PBE+D3(BJ) run on W2MoS6 (Cm), sheet, 2 layers (remark: doubtful) finished: CBM depth below vacuum = 3.93 eV
DFT-PBEsol run on fcc Cu(111) surface, film thickness 22.6 Å finished: near-Fermi-level density of states (DOS, window half-width ≈ 0.2 eV) = 0.312 states/eV per atom
DFT (LDA) run on rock-salt AgCl, Pb incorporated on the Ag sublattice (PbAg), 1 of 16 replaced finished: calculated largest eigenvalue gap in the neighborhood of the Fermi level = 0.807 eV, calculated energy gap between occupied and unoccupied states = 0.000 eV [experimental value: undoped AgCl (Fm-3m): band gap 3.25 eV (indirect)]
r2SCAN+rVV10 run on Pd₂Te₂SeS (Pm, no. 6) finished: near-Fermi-level density of states (DOS, window half-width ≈ 0.4 eV) = 0.392 states/eV per atom
DFT-PBE run on ordered Zr₀.₅Ti₀.₅O₂(010) surface (P2₁2₁2, no. 18), film thickness 10.3 Å finished: ⟨dNN⟩ = 1.905 Å, film thickness measured between the outermost atomic centers = 9.411 Å, separation of the closest pair of atoms = 1.822 Å
PBE+D3(BJ) run on InGa3Se3S (P3m1), neutral S interstitial, 32-atom cell finished: largest atomic shift in the host crystal = 0.826 Å
DFT-PBEsol run on ZnCd₂MgS₄ (P3m1, no. 156), Mn incorporated on the Zn sublattice (MnZn), 1 of 4 replaced finished: net μ_spin per cell = 5 μB, highest spin moment of any atom = 4.020 μB
DFT-PBEsol run on Ge2AsP, sheet (remark: doubtful: it includes the strain energy of another functional's geometry) finished: formation energy = 0.03 eV per atom
DFT-PBEsol run on Heusler SnCo₂Zr(110) surface (Fm3̄m, no. 225), film thickness 6.6 Å finished: calculated bandgap energy = 0.00 eV
DFT-PBE run on Ru2GeSi (P21), (001) surface, 9.5 Å film finished: calculated bandgap energy = 0.00 eV [experimental value: bulk RuSi0.5Ge0.5 (alloy, P213): band gap 0.2 eV (electrical transport)]
DFT (LDA) run on CdCl₂ (R3̄m, no. 166), nanosheet, 1-layer-thick film finished: ionisation energy = 8.16 eV
DFT-PBE run on monoclinic Ga2S3 (Cc) finished: theoretical density = 3.427 g/cc, ⟨dNN⟩ = 2.290 Å, unit cell dimension a = 6.510 Å, b lattice parameter = 11.46 Å, unit cell dimension c = 6.463 Å, angle between the a and c axes of the conventional cell = 108.6 degrees [experimental value: density 3.7 g/cm³, a = 11.117 Å (monoclinic ordered metal-deficient zinc blende, Cc setting, powder XRD, on the paper's own axes)]
rev-vdW-DF2 run on PbO (Pmn21) (remark: doubtful) finished: unit cell dimension c = 3.571 Å
DFT-PBE run on ordered In₀.₆Al₀.₄P (R3m, no. 160) finished: volume = 24.1 Å³ per atom
DFT-PBEsol run on ordered W₀.₅Mo₀.₅Se₂ (Pmmn, no. 59), nanosheet, 2 monolayers finished: ionisation energy = 5.14 eV
PET-MAD-S 1.6+D3(BJ) (machine-learned potential) run on ZnTe(110) surface (F4̄3m, no. 216), film thickness 10.9 Å finished: surface formation energy = 0.49 J/m² [experimental value: surface energy 0.56 J/m² ((110) face, fracture energy, fracture experiments)]